Compound  Space group  Method  Formation energy [eV per atom]  experiment
orthorhombic LuCoC$_{2}$  Amm2, #38  BEEF-vdW  -0.28  -
monazite-type samarium phosphate  -  r²SCAN  -3.27  formation enthalpy = -1966 kJ/mol (monazite, powder, 298.15 K, high temperature drop solution calorimetry)
haydeeite (Cu$_{3}$Mg(OH)$_{6}$Cl$_{2}$)  -  r²SCAN  -1.20  -
rock salt ytterbium telluride  -  vdW-DF-cx  -1.57  -
rhombohedral Zn$_{2}$In$_{2}$S$_{5}$  R3m, #160  SCAN  -0.75  -
orthorhombic Y-124  Cmmm, #65  revPBE  -1.53  -
monoclinic KSb  P2$_{1}$/c, #14  r²SCAN  -0.58  formation enthalpy = -82.42 kJ/mol (298.15 K, National Bureau of Standards selected value)
half-Heusler TiPtSn  -  HSE06, corrected for spin-orbit coupling  -0.97  -
TlTaS3  Pnma  LAK  -1.01  -
rock-salt RbH  Fm-3m  AM05  -0.13  formation enthalpy = -52.3 kJ/mol (single crystal, 298 K)
cubic ZrTe$_{3}$O$_{8}$  Ia$\bar{3}$, #206  r2SCAN+D3  -1.78  -
cubic perovskite TlMnCl3  Pm-3m  BEEF-vdW  -1.30  -
monoclinic rhodium silicide  P2$_{1}$/c, #14  GGA-PBEsol  -0.89  RhSi (P213): formation enthalpy = -122.17 kJ/mol
tetragonal rubidium dihydrogen phosphate  I$\bar{4}$2d, #122  PBE+D3  -1.88  formation enthalpy = -1569.7 kJ/mol, or -2.0336 eV/atom (298 K)
orthorhombic BaHgS$_{2}$  Pmc2$_{1}$, #26  BLYP  -1.16  -
hexagonal sodium peroxide  P$\bar{6}$2m, #189  HSEsol  -1.10  formation enthalpy = -510.9 kJ/mol (298 K)
orthorhombic Ba$_{4}$Ru$_{3}$O$_{10}$  Cmce, #64  PBE+D3  -1.99  -
tetragonal Ba$_{4}$Ga$_{4}$SnSe$_{12}$  P$\bar{4}$2$_{1}$c, #114  r²SCAN  -1.39  -
alpha-Li2IrO3  C2/m  r²SCAN  -1.55  -
K2Hg(CN)4  Fd-3m  B3LYP  -0.05  formation enthalpy = -32.2 kJ/mol
half-Heusler HfCoSb  F$\bar{4}$3m, #216  LAK  -0.48  -
rhombohedral chromium tribromide  -  optB86b-vdW  -0.80  formation enthalpy = -433 kJ/mol (298 K)
monoclinic Ga$_{4}$SnSe$_{7}$  Pc, #7  vdW-DF3-opt2  -0.54  -
orthorhombic Ba$_{2}$SmInTe$_{5}$  Cmc2$_{1}$, #36  GGA-PBEsol  -1.31  -